First-principles data

Compound & Symmetry & Case & Theory & Remark & Result & experimental value \\
\hline
titanium bismuth iodide TiBiI & P3m1, #156 & P = 1 GPa & r2SCAN+rVV10 & - & lattice parameter a 3.581 Å; lattice parameter c 7.416 Å; mass per unit volume 7.739 g/cm³; mean distance to the closest neighbouring atom 2.817 Å; mean Bi-site bond distance (CN = 3) 2.960 Å & - \\
platinum nickel silicide PtNiSi$_{2}$ & Pmc2$_{1}$, #26 & under biaxial strain of -1% in the (010) plane & DFT (LDA) & - & lattice parameter a 3.390 Å; b-axis lattice constant 5.811 Å; lattice parameter c 5.286 Å; mass per unit volume 9.884 g/cm³; mean distance to the closest neighbouring atom 2.301 Å; minimum first-shell coordination distance d$_{min}$ of Si 2.278 Å & - \\
iron nickel oxide FeNiO$_{2}$ & P3m1, #156 & under biaxial strain of -1.2% in the (0001) plane & DFT (PBE) & - & lattice parameter a 2.973 Å; lattice parameter c 14.89 Å; mass per unit volume 6.404 g/cm³; mean distance to the closest neighbouring atom 2.111 Å; minimum first-shell coordination distance d$_{min}$ of Fe 2.113 Å; largest Fe–ligand distance in the first coordination shell 2.133 Å & - \\
titanium tantalum oxide TiTaO$_{4}$ & P$\bar{4}$2$_{1}$m, #113 & under biaxial strain of -0.75% in the (001) plane & DFT (r2SCAN) & - & lattice parameter a 4.675 Å; lattice parameter c 6.184 Å; mass per unit volume 7.195 g/cm³; mean distance to the closest neighbouring atom 1.968 Å; minimum first-shell coordination distance d$_{min}$ of Ti 1.969 Å; largest Ti–ligand distance in the first coordination shell 2.104 Å & - \\
K6Na3MnBi4 & P63/mmc & - & DFT (PBE) & - & lattice parameter a 10.48 Å; lattice parameter c 10.85 Å & - \\
GeBiSbTe₄ & - & 2D sheet & DFT (PBE) & - & lattice parameter a 4.324 Å; mean distance to the closest neighbouring atom 3.025 Å; thickness between the outermost atoms 10.96 Å; minimum first-shell coordination distance d$_{min}$ of Bi 3.058 Å; largest Bi–ligand distance in the first coordination shell 3.283 Å & - \\
A15 Zr$_{3}$Au & - & - & DFT (PBEsol) & - & lattice parameter a 5.450 Å; mass per unit volume 9.655 g/cm³; mean distance to the closest neighbouring atom 2.805 Å & a = 5.482 Å (A15) \\
Ga$_{3}$N$_{2}$P & P6$_{3}$mc, #186 & - & DFT (PBEsol) & - & lattice parameter a 3.384 Å; lattice parameter c 16.93 Å; mass per unit volume 5.307 g/cm³; mean distance to the closest neighbouring atom 2.013 Å; minimum first-shell coordination distance d$_{min}$ of P 2.226 Å; largest P–ligand distance in the first coordination shell 2.354 Å & - \\
FeNbSe4 & P2/m & - & rev-vdW-DF2 & - & lattice parameter a 5.730 Å; b-axis lattice constant 3.427 Å; lattice parameter c 6.209 Å; mass per unit volume 6.330 g/cm³; mean distance to the closest neighbouring atom 2.460 Å; β (conventional cell) 90.94 ° & - \\
GeSi$_{3}$ & C2/m, #12 & P = 2 GPa & DFT (r2SCAN) & - & lattice parameter a 12.79 Å; b-axis lattice constant 3.859 Å; lattice parameter c 6.674 Å; mass per unit volume 3.213 g/cm³; mean distance to the closest neighbouring atom 2.345 Å; minimum first-shell coordination distance d$_{min}$ of Ge 2.370 Å & - \\
Co-Al compound CoAl & C2/m, #12 & ISPIN = 1 & DFT (PBE) & - & lattice parameter a 8.457 Å; b-axis lattice constant 3.845 Å; lattice parameter c 4.953 Å; mass per unit volume 5.886 g/cm³; mean distance to the closest neighbouring atom 2.432 Å & Co0.4989Al0.4989 (alloy, B2, Pm-3m): density 6000 kg/m³ (polycrystal) \\
Sn$_{4}$S$_{5}$Se$_{3}$ & Cm, #8 & under biaxial strain of -1.6% in the (001) plane & DFT (PBEsol) & - & lattice parameter a 12.63 Å; b-axis lattice constant 7.303 Å; lattice parameter c 7.469 Å; mass per unit volume 5.085 g/cm³; mean distance to the closest neighbouring atom 2.596 Å; minimum first-shell coordination distance d$_{min}$ of Sn 2.555 Å & - \\
hafnium zirconium titanium oxide HfZrTi$_{2}$O$_{8}$ & Cmm2, #35 & uniaxial strain ε = +0.5% along [100] & DFT (r2SCAN) & - & lattice parameter a 6.707 Å; b-axis lattice constant 6.690 Å; lattice parameter c 6.193 Å; mass per unit volume 5.897 g/cm³; mean distance to the closest neighbouring atom 1.976 Å; minimum first-shell coordination distance d$_{min}$ of Zr 2.080 Å & - \\
thorium titanium oxide ThTi$_{2}$O$_{6}$ & C2/c, #15 & uniaxial strain ε = +0.5% along [010] & DFT (r2SCAN) & - & lattice parameter a 10.81 Å; b-axis lattice constant 8.637 Å; lattice parameter c 5.189 Å; mass per unit volume 6.417 g/cm³; mean distance to the closest neighbouring atom 1.959 Å; minimum first-shell coordination distance d$_{min}$ of Ti 1.864 Å & ThTi2O6 (C2/c): a = 10.799, b = 8.57, c = 5.192 Å (single crystal, single-crystal XRD, on the paper's own axes); unstrained ThTi2O6 (α, C2/c): density 6.462 g/cm³ (synthetic, flux method, X-ray diffraction) \\
WTi2VSi4 & Pmm2 & -2.25% biaxial strain in the (001) plane & DFT (PBE) & - & lattice parameter a 3.053 Å; b-axis lattice constant 7.712 Å; lattice parameter c 4.840 Å; mass per unit volume 6.452 g/cm³; mean distance to the closest neighbouring atom 2.537 Å; minimum first-shell coordination distance d$_{min}$ of Si 2.495 Å & - \\
NbW$_{2}$S$_{5}$Se & - & nanosheet, uniaxial Δa/a$_{0}$ = -3%, with a the shortest lattice vector & DFT (PBE) & - & lattice parameter a 3.175 Å; b-axis lattice constant 17.13 Å; mean distance to the closest neighbouring atom 2.432 Å; thickness between the outermost atoms 3.320 Å; minimum first-shell coordination distance d$_{min}$ of S 2.406 Å; largest S–ligand distance in the first coordination shell 2.491 Å & - \\
vanadium tantalum niobium nitride VTa$_{2}$NbN$_{4}$ & P3m1, #156 & P = 3 GPa & DFT (r2SCAN) & - & lattice parameter a 3.103 Å; lattice parameter c 11.74 Å; mass per unit volume 9.527 g/cm³; mean distance to the closest neighbouring atom 1.929 Å; minimum first-shell coordination distance d$_{min}$ of Nb 1.977 Å; largest Nb–ligand distance in the first coordination shell 2.111 Å & - \\
2H-WSe$_{2}$ & - & - & rev-vdW-DF2 & - & lattice parameter a 3.298 Å; lattice parameter c 13.09 Å; mass per unit volume 9.201 g/cm³; mean distance to the closest neighbouring atom 2.538 Å & a = 3.282, c = 12.937 Å (2H), density 9 g/cm³ (hexagonal) \\
cubic perovskite KCrF$_{3}$ & - & - & DFT (PBEsol) & - & lattice parameter a 4.123 Å; mass per unit volume 3.508 g/cm³; mean distance to the closest neighbouring atom 2.232 Å; minimum first-shell coordination distance d$_{min}$ of F 2.062 Å; largest F–ligand distance in the first coordination shell 2.062 Å & - \\
lepidocrocite (HFeO$_{2}$) & Cmcm, #63 & - & DFT (r2SCAN) & not the ground state & lattice parameter a 3.047 Å; lattice parameter c 3.906 Å; minimum first-shell coordination distance d$_{min}$ of Fe 1.989 Å; largest Fe–ligand distance in the first coordination shell 2.087 Å & a = 3.08, b = 12.5, c = 3.87 Å (295 K, on the paper's own axes) \\
hexagonal TaB$_{2}$ & - & - & DFT (PBE) & - & lattice parameter a 3.101 Å; lattice parameter c 3.326 Å; mass per unit volume 12.14 g/cm³; mean distance to the closest neighbouring atom 2.008 Å & a = 3.088 Å (AlB2 type, X-ray diffraction), density 12.6 g/cm³ (298 K) \\
Rb-Eu-Tl compound Rb$_{2}$EuTl$_{7}$ & Cmcm, #63 & - & PBE+U & - & lattice parameter a 5.326 Å; b-axis lattice constant 12.71 Å; lattice parameter c 21.40 Å & - \\
HfSnO4 & Cmmm & -1.5% uniaxial strain along [010] & DFT (PBE) & - & lattice parameter a 6.837 Å; b-axis lattice constant 6.795 Å; lattice parameter c 3.238 Å; mass per unit volume 7.974 g/cm³; mean distance to the closest neighbouring atom 2.083 Å; mean lateral strain ε$_{lat}$ 0.171 % & - \\
RbGeBrI2 & Cm & - & DFT (PBEsol) & - & lattice parameter a 8.463 Å; b-axis lattice constant 8.280 Å; lattice parameter c 5.546 Å; mass per unit volume 4.210 g/cm³; mean distance to the closest neighbouring atom 2.879 Å; β (conventional cell) 93.37 ° & - \\
AlB2-type HfB$_{2}$ & P6/mmm, #191 & under biaxial strain of +0.8% in the (0001) plane & DFT (PBEsol) & - & lattice parameter a 3.151 Å; lattice parameter c 3.434 Å; mass per unit volume 11.25 g/cm³; mean distance to the closest neighbouring atom 2.047 Å; minimum first-shell coordination distance d$_{min}$ of B 1.819 Å; largest B–ligand distance in the first coordination shell 1.819 Å & unstrained HfB2 (AlB2 type, P6/mmm): a = 3.142, c = 3.477 Å; unstrained HfB2 (hexagonal, P6/mmm): density 11.2 g/cm³ (theoretical density) \\
TaNbMo2Se8 & - & sheet, +1.5% uniaxial strain in its plane, at right angles to a shortest lattice vector & DFT (PBE) & - & lattice parameter a 6.787 Å; b-axis lattice constant 11.99 Å; mean distance to the closest neighbouring atom 2.570 Å; thickness between the outermost atoms 3.348 Å; minimum first-shell coordination distance d$_{min}$ of Se 2.560 Å; largest Se–ligand distance in the first coordination shell 2.619 Å & - \\
Gd-Bi compound GdBi & Fm$\bar{3}$m, #225 & under biaxial strain of +0.8% in the (111) plane & DFT (PBEsol) & - & lattice parameter a 6.310 Å; mass per unit volume 9.683 g/cm³; mean distance to the closest neighbouring atom 3.155 Å; minimum first-shell coordination distance d$_{min}$ of Bi 3.155 Å; largest Bi–ligand distance in the first coordination shell 3.155 Å; lattice strain Δd/d$_{0}$ of the (111) planes -0.822 % & unstrained GdBi (NaCl type, Fm-3m): a = 6.311 Å \\
hafnium niobium nitride Hf$_{2}$NbN$_{3}$ & I4/mmm, #139 & - & DFT (r2SCAN) & - & lattice parameter a 3.165 Å; lattice parameter c 13.53 Å; mass per unit volume 12.06 g/cm³; mean distance to the closest neighbouring atom 2.195 Å; minimum first-shell coordination distance d$_{min}$ of N 2.149 Å; largest N–ligand distance in the first coordination shell 2.322 Å & - \\
tantalum niobium carbide TaNbC$_{2}$ & P$\bar{6}$m2, #187 & - & DFT (PBE) & - & lattice parameter a 3.056 Å; lattice parameter c 5.752 Å; mass per unit volume 10.63 g/cm³; mean distance to the closest neighbouring atom 2.274 Å; minimum first-shell coordination distance d$_{min}$ of C 2.272 Å; largest C–ligand distance in the first coordination shell 2.280 Å & - \\
ScAl2BN4 & P3m1 & - & DFT (PBE) & - & lattice parameter a 3.104 Å; lattice parameter c 10.07 Å; mass per unit volume 3.278 g/cm³; mean distance to the closest neighbouring atom 1.800 Å & - \\
Sc3InN4 & Cmmm & - & DFT (PBE) & - & lattice parameter a 6.419 Å; b-axis lattice constant 9.165 Å; lattice parameter c 3.233 Å; mass per unit volume 5.338 g/cm³; mean distance to the closest neighbouring atom 2.253 Å & - \\
LiMo3S6 & P-3m1 & at 4.5 GPa & PBE+D3(BJ) & - & lattice parameter a 3.167 Å; lattice parameter c 17.22 Å; mass per unit volume 5.411 g/cm³; mean distance to the closest neighbouring atom 2.399 Å; minimum first-shell coordination distance d$_{min}$ of Mo 2.394 Å; largest Mo–ligand distance in the first coordination shell 2.437 Å & - \\